DFT results

α-WB, -1.6% biaxial strain in the (001) plane by PBEsol → calculated Eg 0.00 eV; vs experiment: unstrained WB (I41/amd): band gap 0 eV (a metal, no gap)
BN (space group P-6m2) by rev-vdW-DF2 → ΔEf -1.36 eV per atom; vs experiment: BN (hexagonal, P63/mmc): formation enthalpy -1.318 eV/atom (298 K)
LiMnO2 (space group P2/c, No. 13), at 6 GPa by PBE0 → highest spin magnetic moment among all atomic sites 3.678 μ_B; vs experiment: LiMnO2 (Pmmn): ordered moment 3.69 μB (for Mn, at 11 K, by neutron diffraction, on a powder)
ordered Ge0.375Si0.625 (space group Pm, No. 6) by HSE06 (remark: doubtful: the step to a band edge, which was taken from another method's bands, may not hold here) → calculated minimum direct band gap 0.845 eV
In2B3As5 (space group Fmm2, No. 42), at 0.5 GPa by LDA → near-Fermi-level density of states (DOS, window half-width ≈ 0.2 eV) 0.353 states/eV per atom
K2SnTe3 (space group Cmce, No. 64), -0.75% biaxial strain in the (010) plane by PBE+D3 → mean atomic volume 36.3 Å³/atom; vs experiment: unstrained K2SnTe3 (Cmce): volume 36.01 Å³/atom (170 K, diffraction)
HfTi2IrSi4 (space group Pm, No. 6), +1.5% biaxial strain in the (001) plane by PBEsol → lattice parameter a 5.051 Å, cell length b 3.836 Å, c 6.169 Å, density 8.042 g/cm³, nearest-neighbor distance averaged over all atoms 2.521 Å, d_min(Ti–first shell) 2.513 Å
MgCuH3F (space group Amm2, No. 38) by PET-MAD-S 1.6 (machine-learned potential) → incompressibility 48 GPa
Ag2NiSn (space group Fm-3m) by MACE-MPA-0 (machine-learned potential) (remark: without LO-TO splitting) → top zone-centre optical mode 156 cm⁻¹
ordered Sn0.1Si0.4Ge0.5 (space group Imm2, No. 44), -2% biaxial strain in the (001) plane by PET-OMAD-S (machine-learned potential) → energy difference ΔE with respect to the unstrained lattice 6.270 meV per atom, average in-plane normal stress (+ tensile, − compressive) -2.311 GPa
HfZr2TiO8 (space group Pm, No. 6) by SevenNet-l3i5+D3(BJ) (machine-learned potential) → mean atomic volume 20.2 Å³/atom
InAlAsBi (space group R3m, No. 160) by PBEsol (remark: doubtful) → elastic constant C44 20.93 GPa, Poisson's ratio (Hill) 0.301, longitudinal sound speed in the polycrystalline material 3.665 km/s, transverse sound velocity vt of the polycrystalline aggregate 1.956 km/s, θD from the mean sound velocity 209.7 K
W4S5Se3 (space group P3m1), -2% biaxial strain in the (0001) plane by GFN1-xTB (tight binding) → mean atomic volume 17.1 Å³/atom
Cd2Hg3Se2Te3 (space group Imm2, No. 44), +3% biaxial strain in the (001) plane, other dimensions held by PBEsol → energy difference ΔE with respect to the unstrained lattice 15.67 meV per atom, average in-plane normal stress (+ tensile, − compressive) 2.523 GPa
VNb2GeSi5 (space group I4mm, No. 107) by PET-OMat-S (machine-learned potential) → Hill-averaged shear modulus GH 98.91 GPa, Hill-averaged Young's modulus 243.8 GPa, elastic constant C11 208.8 GPa, elastic constant C12 144.7 GPa, elastic constant C13 89.37 GPa, elastic constant C33 305.6 GPa
Ta2WCN2 (space group Pm), -1.2% biaxial strain in the (010) plane by PET-MAD-S 1.6 (machine-learned potential) → mean atomic volume 11.2 Å³/atom